First-principles data

| formula | symmetry | case | functional | remark | result | measured |
|---|---|---|---|---|---|---|
| LuTlSe2 | R-3m | - | DFT-PBEsol | - | density 8.330 g/cm^3; mean nearest-neighbour (NN) spacing 2.908 Å; a 4.025 Å; c-axis lattice parameter 22.91 Å; ⟨d$_{NN}$⟩ (Lu site, 6-fold coordination) 2.798 Å | a = 4.066, c = 23.177 Å (powder XRD) |
| trigonal Sc$_5$InN$_6$ | #164 | - | DFT-HSE06 | - | calculated E$_g$ 1.28 eV | - |
| tetragonal RuCo$_4$Si$_{10}$ | #139 | - | DFT-PBE | - | ΔE$_f$ -0.43 eV per atom | - |
| LaSbN2I2 | Pmm2 | at 1 GPa | PBE+D3(BJ) | - | a 3.830 Å; unit-cell edge length b 4.154 Å; c-axis lattice parameter 9.728 Å; density 5.820 g/cm^3; mean nearest-neighbour (NN) spacing 2.504 Å; shortest Sb–neighbor distance in the first coordination shell 2.136 Å | - |
| tetragonal HfZr$_3$N$_4$ | #123 | -2.4% biaxial strain in the (001) plane | DFT-PBE | - | mean atomic volume 11.6 Å³/atom | - |
| tetragonal nickel selenide | #129 | - | DFT-r2SCAN | - | density of states N(E) averaged over approximately E$_F$ ± 0.2 eV 1.128 states/eV per atom; avg. Fermi velocity v$_F$ 3.000 10⁵ m/s | - |
| trigonal SnGe$_2$SeTe$_2$ | #156 | +1.5% biaxial strain in the (0001) plane | HSE06@PBE | - | calculated E$_g$ 0.47 eV | - |
| cubic potassium cadmium fluoride | #221 | - | PBE+D4 | - | calculated direct band gap 4.569 eV | - |
| Ga2SeS | P3m1 | - | r2SCAN+rVV10 | doubtful | m$_e$* 0.18 m0 | - |
| orthorhombic TaOS | #65 | at 8 GPa | DFT-r2SCAN | - | density of states N(E) averaged over approximately E$_F$ ± 0.2 eV 0.403 states/eV per atom | - |
| rhombohedral BiAsCr$_2$O$_6$ | #146 | - | rVV10+U | - | harmonic mean of the directional hole effective masses 1.158 m0; largest local spin magnetic moment μ$_{spin}$ 2.970 Bohr magnetons | - |
| SnMgSeTe | P3m1 | - | PW91 | - | m$_e$* 0.22 m0 | - |
| hexagonal Pt$_3$Ni$_3$GeSi$_2$ | #174 | - | PET-OMat-S (machine-learned potential) | - | lowest zone-center optical phonon frequency (negative if imaginary) 78.58 1/cm | - |
| MgZn | P63/mmc | - | DFT-r2SCAN | doubtful: it includes the strain energy of another functional's geometry | ΔE$_f$ -0.08 eV per atom | MgZn (phase not stated): formation enthalpy = -17.6 kJ/mol |
| tetragonal TaWRh$_3$Co$_3$ | #115 | - | SevenNet-0 (machine-learned potential) | - | elastic modulus C$_{44}$ 73.52 GPa; Voigt-Reuss-Hill Poisson ratio ν$_{VRH}$ 0.384; isotropic aggregate V$_P$ 4.700 km/s; polycrystalline shear wave velocity 2.042 km/s; Debye temperature derived from elastic moduli 288.7 K | - |
| monoclinic La$_2$Y$_2$N$_3$F$_3$ | #6 | - | DFT-PBE | - | mean atomic volume 17.3 Å³/atom | - |
| trigonal Cd$_2$Zn$_2$S$_3$Se | #156 | +3% biaxial strain in the (0001) plane | Stillinger-Weber (force field) | - | E$_{strained}$ − E$_{unstrained}$ 15.99 meV per atom; mean biaxial stress (tension positive) 3.255 GPa | - |
| rhombohedral GaNiO$_3$ | #148 | - | DFT-PBEsol | not the ground state | density 6.267 g/cm^3; mean nearest-neighbour (NN) spacing 1.924 Å; a 4.947 Å; c-axis lattice parameter 13.23 Å; ⟨d$_{NN}$⟩ (Ni site, 6-fold coordination) 1.945 Å | - |
| GeBiSbTe₄ | - | nanosheet, +4% uniaxial strain in its plane, at right angles to a shortest lattice vector | DFT-PBE | - | calculated direct band gap 0.766 eV | - |
| monoclinic Zn₂HgBeTe₄ | C2 | - | DFT (LDA) | - | m$_e$* 0.08 m0 | - |
| trigonal NbSi$_2$C$_3$ | #156 | - | DFT-r2SCAN | doubtful: the average over energy may be far from the value at the Fermi level itself, and can even change the other way | density of states N(E) averaged over approximately E$_F$ ± 0.4 eV 0.282 states/eV per atom | - |
| ThInTe | P4/nmm | - | PET-OMat-S (machine-learned potential) | without LO-TO splitting | top zone-centre optical mode 143 1/cm | - |
| rhombohedral Hg$_2$SeTe | #160 | on the lattice of Cd2SeTe | PBE0 | doubtful: the k-mesh, or the interpolation on it, may be too coarse | calculated direct band gap 0.448 eV | - |
| hexagonal silica | #182 | - | Tersoff (force field) | - | lowest zone-center optical phonon frequency (negative if imaginary) -186.8 1/cm | - |